Calculated properties

a photodiode's simulation (drift-diffusion, with HSE06's gap and AMSET on r²SCAN's bands) gives Ba3SrO4 (space group I4/mmm) (wavelength: 248, thickness: 2000, diameter: 80, bias: 5, gap: HSE06, bands: semilocal) a photodiode bandwidth of 1.29 GHz, a quantum efficiency at 248 nm of 100 %, a bandwidth-efficiency product of 1.29 GHz and a saturation current density of 618.3 A/cm². DFT-PBEsol gives orthorhombic Sc3ZnAl7Ge (space group Pmmm, no. 47) a phonon-limited resistivity at 300 K along the best direction of 9.31 μΩ cm, a ratio of the highest to the lowest resistivity by direction of 1.26, a phonon-limited resistivity at 77 K by Ziman's formula of 1.08 μΩ cm, a rise of the phonon-limited resistivity with temperature at 300 K of 0.393 % per K, a Drude lifetime of the electrons at 300 K of 16.4 fs and a plasma energy in PBEsol of 5.34 eV. When KVO3 (Pbcm) is measured, the density is 2.848 g/cm³ (orthorhombic, calculated from measured cell, X-ray density). r²SCAN+U predicts that orthorhombic KVO3 (space group Pbcm, no. 57) has a density of 2.93 g/cm³ and an energy above competing phases of -18 meV/atom. DFT (r2SCAN) gives rhombohedral KUS2 (space group R-3m, no. 166) a density of 5.21 g/cm³, an energy above competing phases of -46 meV/atom and a cohesive energy of 4.87 eV/atom. DFT (r2SCAN) predicts that a monoclinic Be3V2O8(11-2) slab (space group C2, no. 5) (remark: may be polar) has a surface energy of 0.62 J/m². DFT (r2SCAN) gives orthorhombic Ag2CuPTeSe3 (space group Pmn21, no. 31) a density of 5.80 g/cm³, an energy above competing phases of 58 meV/atom and a cohesive energy of 2.96 eV/atom. DFT (r2SCAN) gives TlSe-type InGaSe2 a net moment of 0.00 μB per atom. Boltzmann equation in PET-MAD, on a structure that the potential relaxed and DFT didn't predicts that tetragonal MgIn2Te4 (space group P-42m, no. 111) (temperature: 300) has a share of the lattice thermal conductivity that is tunnelling between modes at 300 K by the Boltzmann equation in a learned potential of 0.86 %, a share of the heat-carrying phonons' scattering that is by four-phonon collisions at 300 K by the Boltzmann equation in a learned potential of 9.8 %, a free path beyond which half of the heat is carried at 300 K by the Boltzmann equation in a learned potential of 79.1 nm, a lattice thermal conductivity along a at 300 K by the Boltzmann equation in a learned potential of 5.00 W/(m K), a lattice thermal conductivity along b at 300 K by the Boltzmann equation in a learned potential of 5.00 W/(m K) and a lattice thermal conductivity along c at 300 K by the Boltzmann equation in a learned potential of 3.36 W/(m K). hybrid DFT (HSE06) gives tetragonal La3Ti2Ge4N11 (space group P4bm, no. 100) a computed band gap of 3.65 eV. r²SCAN+rVV10 gives Zn2InPSe2 (space group R3m) a volume of 23.6 Å³ per atom. DFT (r2SCAN) predicts that a rhombohedral SrPb2Ge2O7(0001) slab (space group R-3c, no. 167) has an ionization potential of 5.94 eV. As measured, RbNbO3 (P-1) has a volume of 17.27 Å³/atom (diffraction). DFT (r2SCAN) predicts that rhombohedral RbNbO3 (space group R3m, no. 160) has a volume of 13.7 Å³ per atom. r²SCAN+rVV10 gives monoclinic BiTe2 (space group C2/m, no. 12) a density of 7.32 g/cm³, an energy above competing phases of 47 meV/atom and a cohesive energy of 2.69 eV/atom. hybrid DFT (HSE06) gives rhombohedral Ga2GeSe (space group R3m, no. 160) a density of 4.98 g/cm³ and an energy above competing phases of 68 meV/atom. strained cells' levels (r²SCAN, without spin-orbit coupling) gives ScSe2 (space group C2/m) an electrons' deformation potential of 1.6 eV. DFT (r2SCAN) predicts that a monoclinic RbIrNbO6(011) slab (space group P2, no. 3) (remark: may be polar) has a surface energy of 0.72 J/m².